DFT results

Experimentally, Cu (Fm-3m) has a volume of 11.81 Å³/atom (diffraction). When copper [I4/mmm, tetragonal] is calculated with GGA-PBE, the volume is 12.1 Å³/atom.
When NaLiH2 [P4/mmm] is calculated with PET-OMAD-S+D3(BJ) (machine-learned potential), the softest optical mode frequency at q = 0 (negative if unstable) is -118.8 cm-1.
We ran GGA-PBEsol on CoNi$_4$Cu$_5$ [P$\bar{6}$m2, hexagonal] (under an applied pressure of 5 GPa) and found that its lattice constant a is 2.446 angstrom, its lattice parameter c is 20.37 angstrom, its crystal density is 9.614 g/cm³, its mean NN distance is 2.446 angstrom, its distance from cobalt to the closest atom in its first coordination shell is 2.446 angstrom and its maximum first-shell Co–neighbour separation r$_{max}$ is 2.495 angstrom.
We ran GGA-PBEsol on a 2D sheet of zirconium(IV) selenide (+2.4% uniaxial strain along the shortest lattice vector) and found that its calculated smallest direct gap is 0.904 eV.
When scandium sesquiselenide [R$\bar{3}$m, rhombohedral] is calculated with vdW-DF-C09, the hole conductivity effective mass (directional harmonic mean) is 0.734 m_0.
We ran revPBE on Pb$_3$SnTe$_4$ [P4/mmm, tetragonal] and found that its calculated VBM–CBM gap is 0.32 eV.
When Zn$_5$Ge$_3$O$_8$ [Cm, monoclinic] is calculated with rev-vdW-DF2 (remark: doubtful), the hole conductivity effective mass (directional harmonic mean) is 6.497 m_0.
When NaTiNBr [R3m] (-1.5% biaxial strain in the (0001) plane) is calculated with AM05, the volume is 15.7 Å³/atom.
As measured, MgO (rocksalt, Fm-3m) has a highest zone-centre phonon of 396.5 cm⁻¹ (single crystal, 295 K, infrared reflectance). We ran GGA-PBE on magnesium monoxide [P6$_3$mc, hexagonal] (remark: without LO-TO splitting) and found that its highest optical phonon frequency at Γ is 662 cm-1.
We ran GGA-PBE on PtIr3GeSi3 [Pm] (+1.6% uniaxial strain along [010]) and found that its DOS near E$_F$ (about ±0.2 eV) is 0.296 states/eV per atom.
We ran GGA-PBE on a 2D sheet of indium(II) sulfide (cell parameters taken from InSe) and found that its electron affinity (EA) is 5.13 eV.
When Cs$_2$PbO$_3$ [Cmcm, orthorhombic] (ε$_{biax}$ = +3% in the (001) plane) is calculated with GGA-PBE, the calculated smallest direct gap is 1.630 eV.
We ran CHGNet 0.3.0 (machine-learned potential) on L10 NiCo (remark: without LO-TO splitting) and found that its highest optical phonon frequency at Γ is 237 cm-1.
When ordered In$_{0.75}$Al$_{0.25}$P [I$\bar{4}$2m, tetragonal] is calculated with PET-OMat-S (machine-learned potential), the heat of formation is -0.33 eV/atom.
We ran GGA-PBE on Sr2RuNbO6 [I4/m] (-2% uniaxial strain along [110]) and found that its calculated VBM–CBM gap is 0.00 eV.
When ZnBi [Pbca, orthorhombic] (ε$_{biax}$ = +3% in the (001) plane) is calculated with r²SCAN, the calculated VBM–CBM gap is 0.00 eV.
We ran GGA-PBEsol on ordered FeS$_{0.5}$Se$_{0.5}$ [P2$_1$/m, monoclinic] and found that its average Fe-site bond length (6 nearest neighbors) is 2.430 angstrom.
When BaSrF2I2 [R-3m] is calculated with vdW-DF-C09, the calculated VBM–CBM gap is 1.91 eV.
We ran PBE+D3 on a sheet of Sb2Te3 and found that its electron affinity (EA) is 4.30 eV.
We ran HSE06@PBE on LuTaO4 [P21] and found that its calculated VBM–CBM gap is 5.26 eV.
When L12 LiAu$_3$ is calculated with GGA-PBEsol, the heat of formation is -0.36 eV/atom.
We ran PBE+U on Sr$_2$La$_2$Cr$_4$O$_{11}$ [Cmmm, orthorhombic] and found that its volume is 12.8 Å³/atom.
We ran GGA-PBE on a sheet of HfSnSe2Te2 and found that its mean NN distance is 2.768 angstrom, its distance between the outermost atomic planes is 3.713 angstrom, its lattice constant a is 3.860 angstrom, its b lattice parameter is 6.976 angstrom and its average Sn-site bond length (6 nearest neighbors) is 2.856 angstrom.
When In4P3As [R3m] (+2% biaxial strain in the (0001) plane, other dimensions held) is calculated with PBE+D3(BJ), the strain energy E$_s$ is 9.446 meV atom⁻¹ and the mean in-plane normal stress in the tension-positive convention is 2.708 GPa.
When TiNb [R-3m] is calculated with GGA-PBEsol, the DOS near E$_F$ (about ±0.4 eV) is 1.652 states/eV per atom and the E − E(Cmmm ordering) is 10.99 meV atom⁻¹.
When ordered Hf$_{0.625}$Zr$_{0.375}$Si [C2, monoclinic] is calculated with SCAN, the calculated VBM–CBM gap is 0.00 eV.
We ran SevenNet-l3i5 (machine-learned potential) on lithium manganese(II) phosphate [P$\bar{4}$2$_1$m, tetragonal] (remark: not the ground state) and found that its E − E(I$\bar{4}$ ordering) is 32.36 meV atom⁻¹.
Experiment gives unstrained WS2 (R3m) a volume of 17.74 Å³/atom (diffraction). We ran r2SCAN+D3(BJ) on 3R-tungsten(IV) sulfide (+2% strain applied along the [0001] axis) and found that its volume is 18.3 Å³/atom.
When AuLi$_5$Cl$_6$ [R3, rhombohedral] is calculated with GGA-PBE, the volume is 21.9 Å³/atom.
When WPtS3Te [P3m1] is calculated with r2SCAN+rVV10, the DOS near E$_F$ (about ±0.2 eV) is 0.484 states/eV per atom.
When Al$_2$CS [R3m, rhombohedral] (+2% strain applied along the [11$\bar{2}$0] axis) is calculated with GLLB-SC, the calculated VBM–CBM gap is 1.86 eV.
Experiment gives Sb2S1.5Se1.5 (alloy, Pnma) a band gap of 1.33 eV (nanostructure, optical absorption). We ran HSE on ordered Sb$_2$S$_{1.5}$Se$_{1.5}$ [Pm, monoclinic] (+1% strain applied along the [010] axis) and found that its calculated smallest direct gap is 1.488 eV.